TiZrVC2 (R3m) was studied in PET-OMat-S (machine-learned potential), where its mean atomic volume equals 12.6 Å3/atom.
Ge1 Si3 (P-4m2, tetragonal) was studied in DFT-PBEsol, where its Debye temperature from elastic constants equals 520.3 K.
Ta2RuAl5 (P4/mmm) was studied in DFT-PBEsol, where its lowest ω_opt(Γ) (< 0 if imaginary) equals 84.02 cm⁻¹.
Within DFT-r2SCAN, C54-titanium disilicide is found to have a mean atomic volume of 14.0 Å3/atom. Experimentally, it has a volume of 14.14 Å³/atom (diffraction).